Computed values

compound, space group, system, experiment, theory, volume [Å³ per atom]
ordered Ta0.5Nb0.5C, "P4/mmm, tetragonal", -, -, PBE, 11.2
Na3V6N11, "P4bm, tetragonal", +3.6% biaxial strain in the (100) plane, -, r2SCAN, 14.5
Al4PN3, "P-43m, cubic", -, -, r2SCAN, 12.6
WBiI, "P-6m2, hexagonal", at 2 GPa, -, rev-vdW-DF2, 24.5
cubic CsPbBr3, "Pm-3m, cubic", -, volume 40.45 Å³/atom (diffraction), r2SCAN, 42.0
GdHgPb, "P6_3/mmc, hexagonal", -, -, PBE, 27.5
33R-SiC, R3m, -, SiC (P3m1): volume 10.33 Å³/atom (diffraction), PET-OMat-S (machine-learned potential), 10.5
TiW2, Cmmm, -, -, revPBE, 16.3
Pd5PtGeSi2, "Amm2, orthorhombic", -, -, PET-OMat-S (machine-learned potential), 15.0
InGa5As5Sb, "P3m1, trigonal", -, -, LDA, 23.9
HfZr3CN3, "Amm2, orthorhombic", -, -, PBE, 12.3
ordered Mg0.4Zn0.6O, "R-3m, rhombohedral", +2% uniaxial strain along [11-20], -, PET-OMAD-S (machine-learned potential), 9.7